Na2CuAs (space group Cmcm) / r²SCAN+rVV10 / volume: 20 Å³ per atom
SrSiO3 (space group Pnma) / DFT (r2SCAN) / volume: 15 Å³ per atom [experiment: SrSiO3 (C2/c): volume 14.92 Å³/atom (293 K, diffraction)]
BaSb (space group P-62m) / r²SCAN+rVV10 / volume: 43 Å³ per atom
Cr5S3Cl4 (space group P1) / r²SCAN+rVV10 / volume: 19 Å³ per atom
CdThF6 (space group C2/m) / DFT (r2SCAN) / volume: 13 Å³ per atom
LiPbF3 (space group Cmcm) / r²SCAN+rVV10 / volume: 13 Å³ per atom
Tl4SnSe3S (space group P-1) / r²SCAN+rVV10 / volume: 31 Å³ per atom
Ti3Co2H2 (space group I4/mmm) / DFT (r2SCAN) / volume: 11 Å³ per atom
Cs2Pd3Se4 (space group Fmmm) / r²SCAN+rVV10 / volume: 28 Å³ per atom
C15 LaOs2 (space group Fd-3m) / DFT (r2SCAN) / volume: 19 Å³ per atom [experiment: volume 19.29 Å³/atom (diffraction)]
La5Pb3 (space group P63/mcm) / DFT (r2SCAN) / volume: 36 Å³ per atom
Hf4Fe5Co2Ni (space group P2) / DFT (r2SCAN) / volume: 14 Å³ per atom